First-principles data

CdMnS2 in Cm by DFT (PBEsol) => average distance from the Mn site to its 4 nearest neighbors 2.392 angstrom
trigonal CuAl2SnO6 in No. 164 by PBE+D3(BJ) => net magnetization 0.12 μB/atom
monoclinic ordered Cd0.5Zn0.5S0.25Se0.75 in No. 6 by HSE06@PBE => calculated minimum direct band gap 1.818 eV
Al4P2AsSb in Cm by DFT (PBEsol) (remark: without LO-TO splitting) => maximum zone-center phonon frequency (no LO-TO splitting) 415 cm-1
trigonal Sr3ZrSn2O9 in No. 164 by DFT (PBE) (remark: doubtful) => orientationally averaged effective hole mass (harmonic average) 1.185 m0
wurtzite boron phosphide in No. 186, -0.5% equibiaxial strain in (0001) by DFT (PBE) (remark: without LO-TO splitting) => maximum zone-center phonon frequency (no LO-TO splitting) 808 cm-1 [lab value: unstrained BP (zinc blende, F-43m): highest zone-centre phonon = 794 cm⁻¹ (300 K, Raman scattering)]
MgSiAs2 in R-3m by DFT (PBE) => mean density of states in a window of roughly ±0.2 eV centred on EF 0.428 states/eV per atom, mean magnitude of the group velocity on the Fermi surface 6.365 10⁵ m/s
tetragonal ordered Mg0.75Zn0.25O in No. 123 by PET-OMat-S+D3(BJ) (machine-learned potential) => θD from the mean sound velocity 775.8 K
tetragonal CoNi2Ge6 in No. 139, +1% equibiaxial strain in (001) by DFT-LDA => volume per atom 14.6 Å³ per atom
hexagonal Ba3SrTa2O9 in No. 194 by PET-OMAD-S+D3(BJ) (machine-learned potential) => volume per atom 16.0 Å³ per atom [lab value: volume = 16.34 Å³/atom (diffraction)]
rhombohedral KSbO2 in No. 166 by RPBE => lowest zone-centre optic mode frequency (negative when imaginary) -119.4 cm-1
orthorhombic Si8CGe7 in No. 38, uniaxial strain ∥ [100]: +2%, transverse dimensions constant by DFT-LDA => mean density of states in a window of roughly ±0.4 eV centred on EF 0.073 states/eV per atom